Simulation summary

HSEsol gives Pd2AuSn (P4/mmm, No. 123) (remark: doubtful: it relaxed to a cell whose proportions differ from the given one's by over 8%) an electronic DOS in a window of about ±0.2 eV centered on the Fermi energy of 0.295 states/eV per atom, a Fermi-surface average of v_F of 7.752 10⁵ m/s, a shear modulus (VRH average) of 32.13 GPa, a Young's modulus (Voigt–Reuss–Hill average) of 90.64 GPa, a second-order elastic constant C11 of 240.3 GPa and a second-order elastic constant C12 of 93.75 GPa. r2SCAN predicts that SrLaVO4 (Cmcm, No. 63) has a net magnetization of 0.29 μ_B/atom. PBEsol gives MnAu5 (Pmmn, No. 59) a net magnetization of 0.71 μ_B/atom. PBEsol predicts that Sc5Rh4Cu (P4/mmm, No. 123) (+3% shear strain between [100] and [001]) has a calculated band gap of 0.00 eV. r2SCAN predicts that Cs2SrS2O8 (R-3m, No. 166) has an average volume per atom of 16.6 Å³ per atom. PET-MAD-S 1.6+D3(BJ) (machine-learned potential) gives LaFAt2 (R3m, No. 160) a ΔE_f of -2.60 eV atom⁻¹. MACE-MPA-0 (machine-learned potential) gives Ca2LiZn3Al4 (P-4m2, No. 115) a ΔE_f of -0.22 eV atom⁻¹. r2SCAN predicts that MnFe3Ni8 (Fmmm, No. 69) (+1.5% shear strain between [001] and [010]) has a net magnetization of 1.53 μ_B/atom. HSE06 predicts that TlSe-type InGaSe2 has an average volume per atom of 26.3 Å³ per atom. LAK gives L12 Pd3Sn (Pm-3m, No. 221) (-3% biaxial strain in the (001) plane) an average volume per atom of 16.9 Å³ per atom. Experiment gives unstrained Pd3Sn (Pm-3m) a volume of 15.61 Å³/atom (diffraction). SCAN+rVV10 gives fcc Ar (remark: doubtful) a hole conductivity effective mass (directional harmonic mean) of 2.239 m₀. PBEsol+DMFT gives Sc2RuRhCo4C2 (I4/mmm, No. 139) a largest lasting magnetic moment of any d shell in the paramagnetic regime of 0.342 μ_B, a maximum instantaneous local moment of a d shell of 1.484 μ_B and a quasiparticle mass enhancement of 1.741. HSE06 gives BaZrPbO5 (C2/c, No. 15) a calculated lowest direct bandgap of 2.669 eV and a median optical transition energy of 8.602 eV. r2SCAN+D3(BJ) predicts that CdSe (R-3m, No. 166) has a hole conductivity effective mass (directional harmonic mean) of 0.293 m₀, a shear modulus (VRH average) of 12.10 GPa, a Young's modulus (Voigt–Reuss–Hill average) of 31.87 GPa, a second-order elastic constant C11 of 73.80 GPa and a second-order elastic constant C12 of 38.21 GPa. In experiments on CdSe (P63mc), the hole mass is 0.6 m_e, the shear modulus is 15.3 GPa and the Young's modulus is 50 GPa. HSE06 predicts that BAl6P2As5 (Imm2, No. 44) (+1% biaxial strain in the (001) plane) has a calculated band gap of 1.42 eV. PBEsol gives Zr4Ir4FeCoNi2Al4 (I-42m, No. 121) (+3% biaxial strain in the (001) plane) an average volume per atom of 15.1 Å³ per atom. r2SCAN gives Sr2CuSb (Fm-3m, No. 225) (on the lattice of Sr2AuSb) an average nearest-neighbor distance of 3.416 Å and a ⟨d_NN⟩ (Cu site, 8-fold coordination) of 3.416 Å. HSE06 gives TaNb3As4Se4 (C2, No. 5) (at 2.5 GPa) a calculated band gap of 0.00 eV. LAK predicts that cubic perovskite SrTiO3 (+4.5% shear strain between [001] and [110]) has a calculated lowest direct bandgap of 2.610 eV. In the lab, unstrained SrTiO3 (cubic perovskite, Pm-3m) shows a smallest direct gap of 3.75 eV (Γ-Γ). HSE06 predicts that CdMoF6 (R-3, No. 148) has a largest on-site spin moment of 1.729 μ_B. vdW-DF-cx gives B2 ScSb an average volume per atom of 23.4 Å³ per atom. In the lab, ScSb (Fm-3m) shows a volume of 24.87 Å³/atom (diffraction). vdW-DF-cx predicts that LaCu3Al2 (P6/mmm) (on the lattice of LaAg3Al2) has a calculated band gap of 0.00 eV. r2SCAN gives Ga5Al2As3Sb4 (R3m, No. 160) a crystallographic density D_x of 5.023 g/cm^3, an average nearest-neighbor distance of 2.537 Å, a lattice constant a of 4.209 Å, a cell parameter along the c axis of 72.05 Å and a ⟨d_NN⟩ (As site, 4-fold coordination) of 2.522 Å. r2SCAN predicts that Pt7Ni (Fm-3m) (spins alternating (001) planes) has a net magnetization of 0.00 μ_B/atom. LDA gives Hg2CdTe3 (P-3m1, No. 164) an electronic DOS in a window of about ±0.2 eV centered on the Fermi energy of 0.474 states/eV per atom, a shear modulus (VRH average) of 22.63 GPa, a Young's modulus (Voigt–Reuss–Hill average) of 60.66 GPa, a second-order elastic constant C11 of 93.01 GPa, a second-order elastic constant C12 of 45.66 GPa and a second-order elastic constant C13 of 51.08 GPa. PBEsol gives Co2Zn2CdSn (Amm2, No. 38) an average volume per atom of 16.5 Å³ per atom. PET-OMat-S (machine-learned potential) predicts that FeCu2Ga3 (P4/mmm, No. 123) has a shear modulus (VRH average) of 35.43 GPa, a Young's modulus (Voigt–Reuss–Hill average) of 96.67 GPa, a second-order elastic constant C11 of 149.9 GPa, a second-order elastic constant C12 of 110.1 GPa, a second-order elastic constant C13 of 102.7 GPa and a second-order elastic constant C33 of 139.2 GPa. MS-PBEl predicts that ScTa2Ga4 (I4/mmm, No. 139) (remark: doubtful: it includes the strain energy of another functional's geometry) has a ΔE_f of -0.42 eV atom⁻¹. MS2 gives InGa2NAsP (Pm) (Pm order with 56% unlike pairs) (remark: doubtful: it includes the strain energy of another functional's geometry) a ΔE relative to the Pm ordered structure (67% unlike pairs) of -1.073 meV/atom. PBEsol gives Heusler TiCo2Sn (Fm-3m, No. 225) (+3% biaxial strain in the (110) plane) a crystallographic density D_x of 8.428 g/cm^3, an average nearest-neighbor distance of 2.578 Å, a minimum first-shell coordination distance d_min of Ti of 2.570 Å, a distance from titanium to the furthest atom in its first coordination sphere of 2.693 Å and an out-of-plane strain ε_⊥ for the (110) orientation of -2.351 %. Experimentally, unstrained TiCo2Sn (AlCu2Mn type, Fm-3m) has a density of 8.49 g/cm³ (X-ray density). HSE06 gives L10 TiAl an average volume per atom of 16.0 Å³ per atom. PBEsol+U+SOC gives Pu2O2S (P-3m1) a largest on-site spin moment of 4.646 μ_B and a largest orbital moment magnitude on any atom of 3.609 μ_B.